Task: estimate the PBEsol+SOC result for W in Pm-3n (remark: doubtful).
Answer: electronic density of states near the Fermi level (within about 0.2 eV) 0.378 states/eV per atom

Q: What does PET-OMat-S (machine-learned potential) give for LiMgTlO3 in Imm2, #44?
A: The lowest Γ-point phonon frequency excluding acoustic modes (imaginary reported as negative) is 100.8 cm-1, the mean phonon thermal conductivity κph at a temperature of 300 K is 4.749 W m-1 K-1 and the directionally averaged lattice thermal conductivity at 300 K without isotope scattering is 4.760 W m-1 K-1.

Task: estimate the HISS+SOC result for Nb6PtGa in Pm-3, #200 (on the lattice of Mo6PtGa).
Answer: electronic density of states near the Fermi level (within about 0.2 eV) 0.887 states/eV per atom

Task: estimate the DFT (PBEsol) result for Ti4AuGaC2 in P-6m2.
Answer: modulus of rigidity (Hill average) 88.68 GPa, isotropic Young's modulus in the Voigt–Reuss–Hill (VRH) scheme 225.1 GPa, C11 292.3 GPa, C12 115.6 GPa, C13 85.58 GPa and C33 306.7 GPa

Task: estimate the hybrid DFT (HSE06) result for BaMg2N2 in P-3m1, #164.
Answer: calculated direct band gap 2.300 eV

Q: What does PBEsol on HSE06 bands + SOC give for gamma-InSe in R3m?
A: The isotropically averaged electron mobility μe at 300 K is 1035 cm² V⁻¹ s⁻¹, the μe in the basal plane at 300 K is 869.1 cm² V⁻¹ s⁻¹, the mobility of electrons parallel to the c axis at T = 300 K is 1365 cm² V⁻¹ s⁻¹, the longitudinal electron mobility (parallel to stress, 300 K) is 869.1 cm² V⁻¹ s⁻¹, the average μe perpendicular to the stress direction at T = 300 K is 1117 cm² V⁻¹ s⁻¹ and the isotropically averaged hole mobility (T = 300 K) is 126.3 cm² V⁻¹ s⁻¹.
Experiment gives it an electron mobility of 1390 cm²/(V s) (3.2e+14 carriers per cm³, in the basal plane, 295 K, Hall mobility, Hall effect). Experiment gives InSe (phase not stated) a hole mobility of 5 cm²/(V s).

Task: estimate the hybrid DFT (HSE06) result for Ga2Al5As4Sb3 in R3m, #160.
Answer: E_f -0.42 eV per atom

Q: What does DFT (PBEsol) give for W8AlB3 in P422, #89?
A: The atomic volume is 12.8 Å³ per atom.

Q: What does HISS give for NiAg2In in I4/mmm, #139 (remark: doubtful)?
A: The average Fermi velocity is 12.29 10⁵ m/s.

Q: What does AM05 give for ZrTiTa2Nb4Ge4 in I4mm?
A: The electronic density of states near the Fermi level (within about 0.4 eV) is 0.490 states/eV per atom.

Q: What does SCAN give for NiGaSn in F-43m, #216?
A: The electronic density of states near the Fermi level (within about 0.2 eV) is 0.321 states/eV per atom and the average Fermi velocity is 10.19 10⁵ m/s.

Task: estimate the DFT (PBEsol) result for CdSbP in I212121, #24 (on the lattice of CdAsP) (remark: doubtful: the gap is so narrow that the bands may be crossed or inverted).
Answer: calculated band gap Eg 0.04 eV

Task: estimate the PBEsol+SOC result for V3GaO8 in Cm (-2.4% uniaxial strain along [010]).
Answer: net magnetic moment μ 0.17 μ_B/atom

Task: estimate the optB88-vdW result for Li2ScRhO4 in P2/m.
Answer: atomic volume 9.8 Å³ per atom

Task: estimate the Stillinger-Weber (force field) result for ordered Zn0.2Hg0.8Se0.4Te0.6 in I-4m2, #119.
Answer: lowest Γ-point phonon frequency excluding acoustic modes (imaginary reported as negative) 30.86 cm-1

Q: What does hybrid DFT (HSE06) give for Ta3HfC4 in Pmmm?
A: The atomic volume is 11.3 Å³ per atom.

Task: estimate the DFT (PBEsol) result for Zn2GeSiN4 in I-4.
Answer: atomic volume 10.7 Å³ per atom

Task: estimate the DFT (r2SCAN) result for wurtzite zinc selenide (-0.5% uniaxial strain along [11-20]).
Answer: E_strain 0.144 meV/atom and uniaxial stress (tension positive) -0.407 GPa

Q: What does DFT (r2SCAN) give for K2HfF4BrCl in Cm (at 3 GPa)?
A: The lowest Γ-point phonon frequency excluding acoustic modes (imaginary reported as negative) is 37.59 cm-1, the direction-averaged optical dielectric constant is 2.547 and the directionally averaged long-wavelength refractive index is 1.596.

Q: What does PET-OMAD-S+D3(BJ) (machine-learned potential) give for Cl3F in Cmc21?
A: The atomic volume is 22.6 Å³ per atom.

Q: What does MS0 give for FeNiP in P-62m (+5.4% shear strain between [11-20] and [0001])?
A: The electronic density of states near the Fermi level (within about 0.2 eV) is 0.363 states/eV per atom, the spin polarisation near the Fermi level is 9.69 % and the max. atomic spin moment ms is 1.871 μB.

Q: What does MS-B86bl give for PbSb2Te4 in R-3m (remark: doubtful: it includes the strain energy of another functional's geometry)?
A: The E_f is -0.19 eV per atom.

Q: What does vdW-DF3-opt1 give for Cd2SiS4 in I-42m, #121 (+2% uniaxial strain along [100])?
A: The calculated band gap Eg is 2.01 eV.

Q: What does MACE-MPA-0 (machine-learned potential) give for Cs2SrMgBi2 in P-4m2, #115?
A: The lowest Γ-point phonon frequency excluding acoustic modes (imaginary reported as negative) is 40.39 cm-1.

Q: What does DFT (r2SCAN) give for FeIr2Rh in I-4m2, #119 (at 2 GPa)?
A: The atomic volume is 13.6 Å³ per atom.

Q: What does DFT (PBEsol) give for Cs2PuBrCl5 in Cm?
A: The net magnetic moment μ is 0.44 μ_B/atom.

Task: estimate the DFT (LDA) result for VP4 in C2/m.
Answer: E_f -0.43 eV per atom

Q: What does revTPSS give for Zn3Hg3Se5Te in P3m1, #156?
A: The calculated band gap Eg is 0.00 eV.

Task: estimate the BLYP+D3 result for ordered Mg0.5Cd0.25Zn0.25O in Cm, #8.
Answer: calculated band gap Eg 1.49 eV

Q: What does DFT (PBEsol) give for SrCaO4 in C2?
A: The CBM effective mass is 1.15 m_e.

Task: estimate the r²SCAN+rVV10 result for Sn3Sb2Se6 in P-31m, #162.
Answer: E_f -0.28 eV per atom

Task: estimate the GW (G0W0 from HSE06) result for ordered Ga0.75Al0.25P0.5Sb0.5 in Pmm2, #25.
Answer: calculated direct band gap 1.185 eV